DFT results

With r²SCAN+SOC, we obtain for HfZr₂Co₃Zn₃In₃ (Imm2, no. 44) (+1% (001) biaxial strain) a V/N of 16 Å³/atom.

With HSE06, we obtain for ordered SrNiRuSi₁.₅Ge₀.₅ (C2, no. 5) a V/N of 18 Å³/atom.

Calculations on ordered GeS₀.₂Se₀.₂Te₀.₆ (Cm, no. 8) with r²SCAN-L yield a V/N of 27 Å³/atom.

Calculations on AlSb (F-43m) (-1.5% biaxial strain in the (110) plane) with PET-OMAD-S (machine-learned potential) yield a V/N of 29 Å³/atom. In the lab, unstrained AlSb (F-43m) shows a volume of 28.86 Å³/atom (diffraction).

With PBEsol+D3, we obtain for ordered RbCd₀.₅Zn₀.₅F₃ (Fm3̄m, no. 225) a V/N of 15 Å³/atom.

With LAK, we obtain for Si₇C (P4̄m2, no. 115) (-2.4% (110) biaxial strain) a V/N of 17 Å³/atom.

With HSE06, we obtain for Ag₂Cu (I4/mcm, no. 140) a V/N of 16 Å³/atom.

Calculations on IrCuZn₄Si₂ (P6̄m2, no. 187) with mBEEF yield a V/N of 14 Å³/atom.

With optB88-vdW, we obtain for BeAg2SnS4 (I-4) a V/N of 21 Å³/atom.

With HSE06, we obtain for BaCo2As2 (Fmmm) a V/N of 19 Å³/atom.

Calculations on Ti4VPd3 (P4/mmm) with r²SCAN-L yield a V/N of 16 Å³/atom.

With PET-OMAD-S (machine-learned potential), we obtain for HfTa₂NbC₄ (Pmm2, no. 25) a V/N of 11 Å³/atom.

With mBEEF, we obtain for Cs₂SCl₆ (Fm3̄m, no. 225) a V/N of 32 Å³/atom.

With HSE06, we obtain for CaGeN (P4/nmm, no. 129) (+3% axial strain in the [001] direction) a V/N of 16 Å³/atom.

With rVV10, we obtain for MnNiPdSe₆ (P312, no. 149) (remark: not the ground state) a V/N of 20 Å³/atom.

Calculations on NaZnSH (R-3m) with PBEsol yield a V/N of 16 Å³/atom.